At the r²SCAN level, HfO4Si (space group P6_3mc) (keeping the TiSiO4 lattice) (remark: without LO-TO splitting) shows a highest Γ-point phonon frequency of 1336 1/cm. Measurements on unstrained HfO4Si (I41/amd) find a highest zone-centre phonon of 1022 cm⁻¹ (powder, Raman spectroscopy). At the r²SCAN level, GaInO6SnSr (space group R3) (keeping the SrAlInSnO6 lattice) (remark: without LO-TO splitting) shows a highest Γ-point phonon frequency of 702 1/cm. At the GGA-PBEsol level, LaNiO4 (space group P-1) (+2% strain along [001], no Poisson relaxation) (remark: without LO-TO splitting) shows a highest Γ-point phonon frequency of 906 1/cm. According to LDA, Ba3O4Pt (space group I4/mmm) ((001)-plane biaxial strain: +1%) (remark: without LO-TO splitting) has a highest Γ-point phonon frequency of 625 1/cm. At the r²SCAN level, Na4Zn (space group I4/mmm) (remark: without LO-TO splitting) shows a highest Γ-point phonon frequency of 145 1/cm. At the r²SCAN level, Bi2TiO5 (space group Cmc21) (remark: without LO-TO splitting) shows a highest Γ-point phonon frequency of 866 1/cm. At the HISS level, Cu2GeS2Se (space group Imm2) (remark: without LO-TO splitting) shows a highest Γ-point phonon frequency of 434 1/cm. At the HSE12 level, AlCdGaSSe3 (space group P1) ((001)-plane biaxial strain: -1%) (remark: without LO-TO splitting) shows a highest Γ-point phonon frequency of 425 1/cm. At the GGA-PBEsol level, BiHNa2 (space group I4mm) (remark: doubtful; without LO-TO splitting) shows a highest Γ-point phonon frequency of 1599 1/cm. At the r²SCAN level, MnCo (space group Pm-3m) (+2.4% biaxial strain in the (110) plane) (remark: without LO-TO splitting) shows a highest Γ-point phonon frequency of 280 1/cm. At the PET-OMat-S (machine-learned potential) level, LiBC (space group P-6m2) (remark: without LO-TO splitting) shows a highest Γ-point phonon frequency of 1107 1/cm. When LiBC (hexagonal layered, P63/mmc) is measured, the highest zone-centre phonon is 1174 cm⁻¹ (powder, 300 K, infrared reflectivity with oscillator fit). According to GGA-PBEsol, Ag3BaGa (space group I4mm) (remark: without LO-TO splitting) has a highest Γ-point phonon frequency of 177 1/cm. According to GGA-PBEsol, PdPtScZn (space group I-4m2) (remark: without LO-TO splitting) has a highest Γ-point phonon frequency of 263 1/cm. At the r2SCAN+D3(BJ) level, monoclinic As2Te3 ((001)-plane biaxial strain: +1%) (remark: without LO-TO splitting) shows a highest Γ-point phonon frequency of 203 1/cm. When unstrained As2Te3 (alpha, monoclinic, C2/m) is measured, the highest zone-centre phonon is 200 cm⁻¹ (powder, 300 K, Raman spectroscopy). According to GGA-PBEsol, AsCsHK (space group P3m1) (keeping the CsKPH lattice) (remark: without LO-TO splitting) has a highest Γ-point phonon frequency of 1869 1/cm. At the GGA-PBEsol level, Hf2IrPd (space group I4/mmm) (remark: without LO-TO splitting) shows a highest Γ-point phonon frequency of 143 1/cm. At the GGA-PBEsol level, AlCaZn (space group P4/nmm) (remark: without LO-TO splitting) shows a highest Γ-point phonon frequency of 268 1/cm. According to r2SCAN+D3(BJ), ILaPt (space group P-3m1) (remark: without LO-TO splitting) has a highest Γ-point phonon frequency of 168 1/cm. According to GGA-PBEsol, CNRuW (space group I4_1md) (remark: without LO-TO splitting) has a highest Γ-point phonon frequency of 651 1/cm. At the MACE-MPA-0 (machine-learned potential) level, Ag2Au (space group I4/mmm) ((001)-plane biaxial strain: +3%) (remark: without LO-TO splitting) shows a highest Γ-point phonon frequency of 135 1/cm. According to BEEF-vdW, RbInO2 (space group R-3m) (remark: without LO-TO splitting) has a highest Γ-point phonon frequency of 443 1/cm. According to r²SCAN, CaInLiS3 (space group C2/m) (remark: without LO-TO splitting) has a highest Γ-point phonon frequency of 426 1/cm. According to rev-vdW-DF2, Sc3SnTe2 (space group Immm) (remark: without LO-TO splitting) has a highest Γ-point phonon frequency of 214 1/cm. At the rVV10 level, PtS2Se4Zr2 (space group P3m1) (remark: without LO-TO splitting) shows a highest Γ-point phonon frequency of 299 1/cm. According to EAM (force field), MoAu3 (space group R-3m) (on the lattice of MoPd3) (remark: without LO-TO splitting) has a highest Γ-point phonon frequency of 196 1/cm. According to rev-vdW-DF2, S2Se2SnTi (space group P-3m1) (remark: without LO-TO splitting) has a highest Γ-point phonon frequency of 305 1/cm. According to HSE06, CoGaLa2O6 (space group R-3) (keeping the La2InGaO6 lattice) (remark: without LO-TO splitting) has a highest Γ-point phonon frequency of 611 1/cm. At the MACE-MPA-0 (machine-learned potential) level, BaGa2MgZn (space group I-4m2) (remark: without LO-TO splitting) shows a highest Γ-point phonon frequency of 207 1/cm. According to r²SCAN, AsCsMg (space group C2/m) (remark: without LO-TO splitting) has a highest Γ-point phonon frequency of 294 1/cm. According to r²SCAN, Al3Ir2NiTi3 (space group P-62m) (remark: without LO-TO splitting) has a highest Γ-point phonon frequency of 378 1/cm. At the MACE-MPA-0 (machine-learned potential) level, As3Ba2Fe2Rh2Sb (space group C2) (remark: without LO-TO splitting) shows a highest Γ-point phonon frequency of 235 1/cm. According to GGA-PBEsol, BaO3Ti (space group Amm2) (applied [010]–[001] shear of +1.5%) (remark: without LO-TO splitting) has a highest Γ-point phonon frequency of 521 1/cm. As measured, unstrained BaO3Ti (Amm2) has a highest zone-centre phonon of 532 cm⁻¹ (Raman scattering).